formula; space group; system; method; remark; result; experiment
(0001) D019 Fe3Ga surface; P63/mmc, No. 194; film 8.2 angstroms in thickness; DFT-PBEsol; -; surface energy 2.17 J m-2; -
cubic Pd; Fm-3m, No. 225; -; DFT-PBE; -; "density of electronic states g(E) within roughly 0.2 eV on either side of the Fermi level 2.256 states/eV per atom; Fermi velocity averaged over the Fermi surface 2.797 10⁵ m/s"; -
hexagonal ZrN; P63/mmc, No. 194; neutral N-site vacancy, supercell size: 36 atoms; DFT (r2SCAN); -; "mean outward NN displacement Δr around the defect 0.038 Å; largest host-atom relaxation distance 0.082 Å"; -
In2GaSe3; Cm; -; PBE+D3; -; harmonic mean of the directional hole effective masses 0.135 m0; -
rhombohedral TiSiC2; R3m, No. 160; neutral interstitial Ti, pure-element reservoirs, 28-atom supercell; DFT-PBE; -; defect formation energy 1.54 eV; -
chalcopyrite CdGeAs2; I-42d; -; DFT (LDA); -; "elastic constant C44 41.56 GPa; ν_VRH 0.291; longitudinal wave velocity of the polycrystalline aggregate 4.323 km s⁻¹; aggregate shear-wave velocity VS 2.345 km s⁻¹; Debye temperature derived from elastic moduli 268.9 K"; C44 = 43.2 GPa (single crystal), Poisson's ratio = 0.315, longitudinal speed of sound = 3.78 km/s, Debye temperature = 257 K (chalcopyrite, 4.2 K, from elastic constants)
ScGeBiTe4; -; neutral antisite Bi on the Sc sublattice in a sheet, supercell size: 28 atoms; DFT (r2SCAN); doubtful; EA 4.71 eV; -
monoclinic ZrPtS2Se2; Pm, No. 6; -; r2SCAN+D3(BJ); -; "a 5.953 Å; lattice parameter b 3.672 Å; lattice parameter c 6.039 Å; crystallographic density Dx 6.397 g cm⁻³; average nearest-neighbor distance 2.469 Å; cell angle beta (conventional cell) 91.97 deg"; -
WMoSeTe3; Pm; -; rev-vdW-DF2; -; "a 6.014 Å; lattice parameter b 3.476 Å; lattice parameter c 13.96 Å; crystallographic density Dx 8.443 g cm⁻³; average nearest-neighbor distance 2.641 Å; cell angle beta (conventional cell) 90.79 deg"; -
WMn2Sn; Fm-3m; (110) surface, 6.5 Å film; DFT-PBE; doubtful; density of electronic states g(E) within roughly 0.2 eV on either side of the Fermi level 1.522 states/eV per atom; -
HInO2; Pmn21; (100) surface, 6.7 Å film; PBE0@PBE; -; EA 4.31 eV; -
monoclinic CuGaW2O8; P2, No. 3; neutral antisite Cu on the W sublattice (6-fold site), supercell size: 24 atoms; DFT-PBE; -; "mean outward NN displacement Δr around the defect 0.099 Å; largest host-atom relaxation distance 0.203 Å"; -
monoclinic BiTaSe4; Cm, No. 8; 2D sheet, 2L; DFT-PBE; -; work function 5.57 eV; -
TaMoSSe3; P3m1; under +1% of biaxial strain in the (0001) plane; DFT (LDA); doubtful; density of electronic states g(E) within roughly 0.4 eV on either side of the Fermi level 0.379 states/eV per atom; -
triclinic YInSiGeO7; P1, No. 1; -; DFT-PBE; -; formation energy from the elements -2.43 eV per atom; -
tetragonal K2PtBr4; P4/mmm, No. 123; Se replacing Br, +2.4% biaxial strain in the (001) plane (indexed on the ordered cell), 12.5% Se doping; hybrid DFT (HSE06); doubtful; calculated width of the largest electronic gap close to EF 1.351 eV; -
CuInF4; C2/m; -; DFT-PBEsol; -; formation energy from the elements -1.92 eV per atom; -
C14 HfAl2; P63/mmc; (10-10) surface, 4.5 Å film; DFT-PBEsol; -; work function 3.93 eV; -
monoclinic Ga3AsPN; P21, No. 4; -; PBE0; -; calculated energy band gap 2.89 eV; -
(0 1 0) β-NaFeO2-type MgSiN2 surface; -; film 9.7 angstroms in thickness; DFT-PBEsol; -; EA 2.60 eV; -
monoclinic CdGeSn4S3Se3; P2/m, No. 10; -; DFT-PBE; doubtful: it includes the strain energy of another functional's geometry; formation energy from the elements -0.35 eV per atom; -
(11-20) V2CAs MAX phase surface; -; film 7.7 angstroms in thickness; SevenNet-0 (machine-learned potential); -; surface energy 1.96 J m-2; -
r-BN; -; 2D sheet, 4L; DFT (LDA); doubtful; valence band maximum below the vacuum level 5.69 eV; -
(0001) 4H-Ge surface; P63/mmc, No. 194; 13.4 Å layer with hydrogen surface passivation; DFT-PBE; -; valence band maximum below the vacuum level 4.37 eV; -